DFT results

| formula | space group | system | method | remark | result | experiment |
|---|---|---|---|---|---|---|
| monoclinic MnSbO3 | C2/c | AFM, alternating (100) planes | r2SCAN | - | magnetic moment 0.00 μ_B/atom | - |
| tetragonal CaBaTi2O6 | P4/mmm | - | LDA | doubtful: it includes the strain energy of another functional's geometry | ΔE_f -3.47 eV/atom | - |
| ThCr2Si2-type BaRh2As2 | - | under uniaxial strain of +2% in the [100] direction | AM05 | - | average DOS within approximately ±0.2 eV of the Fermi level 0.673 states/eV per atom; strain energy per atom 2.862 meV per atom; uniaxial tensile stress (negative in compression) 2.314 GPa | - |
| cubic Cu5Co3 | Im-3m | - | LDA | - | magnetic moment 0.43 μ_B/atom | - |
| ZnV2O6 | C2 | - | PBEsol | - | minimum distance from V to its nearest neighbors 1.658 Å; longest V–X distance (X = first-shell neighbor) 1.663 Å | - |
| tetragonal SrCaTi2O6 | I-42m | - | SevenNet-l3i5 (machine-learned potential) | - | V/N 11.9 Å3/atom | - |
| orthorhombic MoAg | Cmmm | - | PW91 | doubtful: it relaxed to a cell whose proportions differ from the given one's by over 8% | average DOS within approximately ±0.2 eV of the Fermi level 0.730 states/eV per atom; avg. Fermi velocity v_F 5.279 10⁵ m/s | - |
| tetragonal Cd2In | I4/mmm | - | PBE+D3(BJ) | - | V/N 23.6 Å3/atom | - |
| β-SnTe | - | - | r2SCAN | - | polycrystalline longitudinal sound velocity 3.673 km s⁻¹; S-wave velocity of the polycrystalline material 2.208 km s⁻¹; elastic-constant Debye temperature T_D 228.2 K | longitudinal speed of sound 3.23 km/s (298 K), transverse speed of sound 1838 m/s, Debye temperature 170.5 K (NaCl structure, from elastic constants, from room-temperature elastic constants) |
| HfGeSi2O8 | Immm | on the lattice of HfSnSi2O8 | PBEsol+U | - | harmonic mean of the directional hole effective masses 1.580 m₀ | - |
| InNbO2Te2 | P21 | +2% uniaxial strain along [001] | PBEsol | - | unit-cell edge length a 6.408 Å; unit-cell parameter b 6.063 Å; unit-cell edge length c 6.548 Å; D_calc 6.579 g/cc; mean NN distance 2.269 Å; minimum distance from O to its nearest neighbors 1.824 Å | - |
| ZrTiVN3 | P3m1 | - | rSCAN | - | average DOS within approximately ±0.2 eV of the Fermi level 0.483 states/eV per atom | - |
| cubic MnTe | Fm-3m | biaxially strained by +1.5% in the (111) plane | HSE06 | not the ground state; doubtful: the k-mesh, or the interpolation on it, may be too coarse | magnetic moment 2.48 μ_B/atom | - |
| monoclinic Ge2Sn3SiN8 | Pm | biaxially strained by +0.75% in the (100) plane | r2SCAN | - | strain energy per atom 1.204 meV per atom; average in-plane stress (tensile positive) 2.057 GPa | - |
| hexagonal MgCo6Ge6 | P6/mmm | - | r2SCAN | - | V/N 12.8 Å3/atom | volume 13.27 Å³/atom (diffraction) |
| trigonal AlBNP | P3m1 | - | rev-vdW-DF2 | - | unit-cell edge length a 2.586 Å; unit-cell edge length c 9.061 Å; D_calc 2.620 g/cc; mean NN distance 2.039 Å | - |
| monoclinic HfTi2NbN4 | P2/m | +1.5% [100]/[010] shear strain | PET-OMat-S (machine-learned potential) | - | strain energy per atom 0.952 meV per atom; shear stress τ 1.965 GPa | - |
| Fe2W | P63/mmc | - | PBE | doubtful | average DOS within approximately ±0.4 eV of the Fermi level 1.149 states/eV per atom; maximum local spin moment 1.026 μB | - |
| Sc2AlN3 | I-4m2 | - | PBEsol | - | electron effective mass m* 0.65 m₀ | - |
| cubic ZnS | - | - | r2SCAN+D3(BJ)+SOC | - | V/N 19.3 Å3/atom | volume 19.84 Å³/atom (diffraction) |
| trigonal Ir2Ni2SiGe | P3m1 | - | MS2 | - | average DOS within approximately ±0.2 eV of the Fermi level 0.646 states/eV per atom | - |
| monoclinic InAlS3 | Cm | - | r2SCAN | - | D_calc 3.749 g/cc; mean NN distance 2.374 Å; unit-cell edge length a 15.83 Å; unit-cell parameter b 3.757 Å; unit-cell edge length c 7.223 Å; β (conventional cell) 100.9 deg | - |
| monoclinic SnGeSi4N8 | Pm | under uniaxial strain of +1.2% in the [100] direction | PBE | - | electron effective mass m* 0.42 m₀ | - |
| trigonal YScInN3 | P3m1 | - | PBEsol | - | ε(0) 45.8 | - |
| orthorhombic TiVSi4 | Amm2 | under uniaxial strain of -1.5% in the [001] direction | PBE | - | V/N 13.7 Å3/atom | - |
| tetragonal YBaCuFeO5 | P4mm | - | PBE | - | V/N 13.2 Å3/atom | - |
| tetragonal ZnCr2O4 | I41/amd | - | PBE+U | - | ΔE_f -2.27 eV/atom | ZnCr2O4 (Fd-3m): formation enthalpy -1539 kJ/mol, or -2.279 eV/atom (third-law analysis of published high-temperature equilibria) |
| monoclinic Sc5YN6 | C2/m | - | PBEsol | - | lowest zone-centre optic mode frequency (negative when imaginary) 163.8 cm⁻¹ | - |
| tetragonal LaAlO3 | I4/mcm | under uniaxial strain of +2% in the [001] direction | RPBE | - | V/N 11.5 Å3/atom | unstrained LaAlO3 (Pm-3m): volume 11.11 Å³/atom (diffraction) |
| cubic P2O3 | Fd-3m | - | HSE06@PBE | - | calculated electronic band gap 5.45 eV | - |
| tetragonal CsLiCu2I6 | I-4m2 | at 1.5 GPa | LDA | doubtful | V/N 30.2 Å3/atom | - |
| rhombohedral Li2BiNbO6 | R3 | - | PBEsol | - | harmonic mean of the directional hole effective masses 2.352 m₀ | - |